trigonal Ag3AlGa2S6 (P31c, #159) / PBEsol / formation energy per atom: -0.5 eV/atom
hexagonal Sc3CoGa3Ge2 (P-62m, #189) / PBEsol / average volume per atom: 16 Å³/atom
rhombohedral Zr4C3 (R-3m, #166) / PBEsol / average volume per atom: 15 Å³/atom
NbMoCo (P3m1) / mBEEF / magnetization M: 0.5 μ_B/atom
hexagonal Ni2PbGa2 (P63/mmc, #194), on the lattice of Pt2PbGa2 / vdW-DF3-opt1 / theoretical bandgap: 0.0 eV
Cs2AgBiCl6 double perovskite (Fm-3m), -0.75% biaxial strain in the (001) plane / HSE06 / theoretical bandgap: 2.9 eV [expt.: unstrained Cs2AgBiCl6 (elpasolite (double perovskite), Fm-3m): band gap 2.77 eV (powder, indirect)]
tetragonal LaY2Co2B2O3 (I4/mmm, #139), +1% biaxial strain in the (001) plane / PBEsol / density of states N(E) averaged over approximately E_F ± 0.2 eV: 0.357 states/eV per atom / strain energy per atom: 2.601 meV per atom / half-trace of the in-plane stress tensor (compression negative): 3.467 GPa
cubic Sc4C3 (I-43d, #220), -0.8% biaxial strain in the (110) plane / HSE06 / average volume per atom: 13 Å³/atom
Mn2CrGa3 (P4/mmm) / r²SCAN (remark: not the ground state) / formation energy per atom: -0.1 eV/atom
MnFeCoNi (I-4m2), at 6 GPa / LDA / average volume per atom: 10 Å³/atom
SrMnPb (P4/nmm) / HSE06 (remark: not the ground state) / theoretical bandgap: 0.0 eV
tetragonal TiRu3 (I4/mmm, #139) / LDA / theoretical bandgap: 0.0 eV
triclinic C20H16 (P-1, #2), at 3 GPa / TPSS / theoretical bandgap: 2.8 eV
gray As (R-3m), -1% uniaxial strain along [1-100] / vdW-DF3-opt2 / strain energy per atom: 0.618 meV per atom / uniaxial stress (tension positive): -0.854 GPa
trigonal Nb2Ta2SSe7 (P3m1, #156) / r2SCAN+D3(BJ) / formation energy per atom: -1.0 eV/atom
Sn9Ge3Si8 (C2), -1% uniaxial strain along [001] / r²SCAN / average volume per atom: 27 Å³/atom
triclinic C26H8Br2F14N2O4 (P-1, #2) / HSE06+D3(BJ) / average volume per atom: 12 Å³/atom [expt.: volume 11.57 Å³/atom (100 K, diffraction)]
rhombohedral BaVBr6 (R-3, #148) / GAM (remark: doubtful: it relaxed to a cell whose proportions differ from the given one's by over 8%) / density of states N(E) averaged over approximately E_F ± 0.2 eV: 0.785 states/eV per atom / near-E_F spin polarization: 99.77 % / maximum atom-resolved spin moment: 1.481 μ_B
orthorhombic V3RhPt4 (Amm2, #38), at 16 GPa / r²SCAN / average volume per atom: 13 Å³/atom
rhombohedral YZr2Au4Zn (R-3m, #166), on the lattice of YZr2Rh4Zn / r²SCAN / density of states N(E) averaged over approximately E_F ± 0.2 eV: 0.578 states/eV per atom
HgSiS (P3m1) / r2SCAN+rVV10 (remark: doubtful: two programs disagree under rev-vdW-DF2) / unit cell dimension c: 7.444 Å
Cu2HgSiS4 (I-42m) / PET-MAD-S 1.6+D3(BJ) (machine-learned potential) / min. optical phonon freq. at Γ (imag. as negative): 42.58 1/cm
trigonal Ga2Au2Sn (P3m1, #156) / PBEsol+D3 / density of states N(E) averaged over approximately E_F ± 0.2 eV: 0.426 states/eV per atom
tetragonal MgAu5Hg2 (I4/mmm, #139) / PBEsol / bulk elastic modulus: 122 GPa
tetragonal ZnY2Pd3 (P4/mmm, #123), -1% biaxial strain in the (001) plane / HSE06 / average volume per atom: 19 Å³/atom
InF3 (R-3c) / PBEsol+D3(BJ) / theoretical bandgap: 4.1 eV [expt.: band gap 8.2 eV]
tetragonal SrAuCuGe2 (I-4m2, #119) / r²SCAN / formation energy per atom: -0.5 eV/atom
Sn3Ge12Si (R3m) / vdW-DF / theoretical bandgap: 0.0 eV
monoclinic SrCa4MgS6 (C2/m, #12) / r²SCAN (remark: doubtful) / m_e*: 0.44 m₀
tetragonal Sc4PSe3 (I4/mmm, #139), on the lattice of Sc4AsSe3 / BEEF-vdW / density of states N(E) averaged over approximately E_F ± 0.2 eV: 0.477 states/eV per atom
triclinic Li2GeTe3 (P1, #1) / PBEsol / relative energy E_rel (reference: Imm2 ordering): -6.481 meV per atom
monoclinic BiSb3S2Se2Te2 (Pm, #6), -2.4% uniaxial strain along [100] / r2SCAN+D3(BJ) / strain energy per atom: 3.348 meV per atom / uniaxial stress (tension positive): -1.508 GPa